DFT-HSE06 gives a sheet of LaScTe3 [P3m1] (2 layers) (remark: doubtful: the gap is so narrow that the bands may be crossed or inverted) a calculated band gap of 0.0 eV.
DFT-PBEsol gives neutral v_C (next to 2 Al, 2 Hf and 2 Zr) in HfZr2AlC4 [No. 47] (32-atom supercell) a density of states within about 0.4 eV of the Fermi level of 0.239 states/eV per atom.
DFT-PBEsol gives Se_As (site 4 of 4) in Ga5BAs6 [No. 25] (on 1 of 12 sublattice sites) a lattice constant a of 3.917 Å, a lattice constant b of 11.93 Å, a lattice constant c of 5.526 Å, a mean distance from the doped site to its 4 nearest neighbours of 2.543 Å and a change in volume per atom of 1.219 %.
DFT-PBE predicts that a sheet of Pt2TeS3 (remark: doubtful: the cell and its end members may not have kept one structure) has an energy of mixing from PtTe2 and PtS2 as such sheets of 21.48 meV/atom.
DFT-r2SCAN gives neutral v_Sb in skutterudite IrSb3 (32-atom supercell) a mean outward shift of the defect site's first shell of neighbours of 0.051 Å and a largest shift of a host atom of 0.422 Å.
HSE06@PBE predicts that an antifluorite Li2Se(110) slab (4.3 Å thick film) has an ionization potential of 5.8 eV.
r2SCAN+D3(BJ) predicts that Nb_W (next to 1 As, 5 I and 2 W) in WAsI [No. 6] (Nb doping level: 12.5%) (remark: doubtful: a reported test of magnetic order or of stability may not show what is said of it) has a lattice constant a of 6.262 Å, a lattice constant b of 3.479 Å, a lattice constant c of 13.22 Å, a mean distance from the doped site to its 8 nearest neighbours of 2.817 Å and a change in volume per atom of 1.891 %.
DFT-PBEsol predicts that TaTi2C3 [Immm] has a volume of 10 Å³/atom.
DFT (LDA) gives Ga_Si (4-fold site) in Sn2GeSi3N8 [No. 44] (on 1 of 6 sublattice sites) a calculated widest gap near the Fermi level of 1.137 eV and a calculated gap between filled and empty levels of 0.000 eV.
SevenNet-0 (machine-learned potential) gives the (010) surface of VW [Cmmm] (4.4 Å film) a surface energy of 3.4 J/m2.
DFT (LDA) gives hexagonal FeGe a density of states within about 0.2 eV of the Fermi level of 0.863 states/eV per atom, a spin polarisation near the Fermi level of -59.23 % and a largest spin moment on one atom of 1.298 μB. Experiment gives it an ordered moment of 1.5 μB (B35-type hexagonal kagome (CoSn type), single crystal, for Fe, neutron scattering).
DFT-PBEsol gives a neutral B vacancy (site 4 of 9) in B12P6As3BiSb2 [Pm] (24-atom cell, from the pure elements) a formation energy of 1.2 eV.